Measurements on SnS1.25Se0.75 (alloy, P-3m1) find an optical gap of 1.71 eV (300 K, piezoreflectance). LDA gives Sn4Se3S5 [Cm] a computed band gap of 0.70 eV.
LDA predicts that the (11-20) surface plane of HgMg3S2Se2 [P3m1] (film thickness 6.2 Å) has a computed band gap of 2.20 eV.
r²SCAN gives Ti2NbN3 [I4/mmm] a computed band gap of 0.00 eV.
HSE06@PBE predicts that the (11-20) surface plane of CuPt-ordered In2PAs [R3m] (film thickness 4.2 Å) has a computed band gap of 2.24 eV.
PBEsol predicts that the (10-11) surface plane of SrCd2As2 [P-3m1] (film thickness 3.4 Å) has a computed band gap of 0.77 eV.
Experiment gives BAs (cubic, F-43m) a band gap of 2.1 eV (single crystal, (110) face, approximate, interior of cleaved surface, p-type, possible tip-induced band bending, scanning tunnelling spectroscopy). PBE+rVV10L gives the (1 1 0) surface plane of cubic BAs [F-43m] (film thickness 20.4 Å) a computed band gap of 0.28 eV.
In experiments on bulk LiCaAlF6 (Li2ZrF6 type, P-31c), the band gap is 12.65 eV. PBE0@PBE gives the (11-20) surface of LiCaAlF6 [P312] (10.0 Å film) a computed band gap of 9.25 eV.
rev-vdW-DF2 gives a sheet of MoVTe4 [Pmma] (2 layers) a computed band gap of 0.00 eV.
PBEsol predicts that the (1 1 0) surface plane of CuIn4 [Ccce] (film thickness 5.4 Å) has a computed band gap of 0.00 eV.
PBE predicts that the (1 0 0) surface plane of Mo2Ga5 [P4/mbm] (film thickness 9.1 Å) has a computed band gap of 0.00 eV.
r²SCAN predicts that LaRu3Ge2 [P6/mmm] has a computed band gap of 0.00 eV.
In experiments on WSSe (P3m1), the optical gap is 1.84 eV (film, 1 layer, photoluminescence band centre). PBE0@PBE gives a freestanding sheet of WSSe [P-3m1] (3L) a computed band gap of 2.01 eV.
When bulk NbS2Cl2 (C2/m) is measured, the band gap is 1.89 eV (single crystal, 298 K, indirect, optical absorption). HSE06 predicts that a freestanding sheet of NbS2Cl2 [C2/m] (2L) (remark: doubtful: the step to a band edge, which was taken from another method's bands, may not hold here) has a computed band gap of 2.52 eV.
HSE03 predicts that the (0 1 0) surface plane of Ge5Si [Imm2] (H-passivated thin film, t = 18.2 Å) has a computed band gap of 0.97 eV.
HSE06 predicts that the (001) surface of HfWO4 [P21] (10.3 Å film) has a computed band gap of 0.20 eV.
In the lab, BN (P-6m2) shows an optical gap of 6.15 eV (nanostructure, 1 layer, 4 K, deep-UV reflectance contrast). r²SCAN predicts that a freestanding sheet of BN [P-6m2] (1L) has a computed band gap of 5.25 eV.